DFT results

Formula  Symmetry  Case  Theory  Result  lab value
Li$_{3}$IrAl$_{4}$  P4/mmm, no. 123  -  a learned potential, which relaxed it where DFT didn't  volume after relaxation with a machine-learning potential only 13.96 Å³ per atom; MLIP formation energy of the MLIP-relaxed structure -0.408 eV atom⁻¹; MLIP E$_{hull}$ (MLIP-relaxed structure) 67 meV atom⁻¹  -
Na$_{2}$Cr$_{2}$O$_{7}$  C2/m, no. 12  -  r2SCAN meta-GGA  mass density 2.71 g/cm3; energy relative to competing phases -21 meV atom⁻¹; cohesive energy E$_{c}$ 4.59 eV atom⁻¹  Na2Cr2O7 (P-1): density = 2.52 g/cm³ (286 K), cohesive energy = 4730.6 kJ/mol, or 4.4572 eV per atom (enthalpy of atomisation at 298 K)
LaTeCl  Pnma, no. 62  -  r2SCAN+rVV10  mass density 5.92 g/cm3; cohesive energy E$_{c}$ 5.05 eV atom⁻¹  -
fluorite-type CuAl$_{2}$  -  compare: mixture  DFT-LDA  DFT-LDA bandgap E$_{g}$ 0.00 eV  CuAl2 (CuAl2 type, I4/mcm): band gap = 0 eV (a metal, no gap)
CaEuSnCl$_{6}$  P312, no. 149  -  r2SCAN+rVV10, calibrated  ¹¹⁹Sn isomer shift 4.36 mm/s  -
Ti$_{5}$C$_{2}$N$_{3}$  R-3m, no. 166  -  r2SCAN meta-GGA  magnetic moment 0.00 μ_B/atom  -
CuH  P6$_{3}$mc, no. 186  -  r2SCAN meta-GGA  mean atomic volume 7.8 Å³ per atom  volume = 8.36 Å³/atom (diffraction)
NaCa$_{3}$NbN$_{4}$  I4$_{1}$/a, no. 88  -  a learned potential, on a structure that the potential relaxed and DFT didn't  volume of the MLFF-optimized structure without DFT optimization 17.02 Å³ per atom; MLIP formation energy (MLIP-relaxed structure, no DFT relaxation) -0.993 eV atom⁻¹; machine-learned force field energy above the hull of competing phases (MLFF-optimised geometry, not optimised by DFT) 35 meV atom⁻¹  -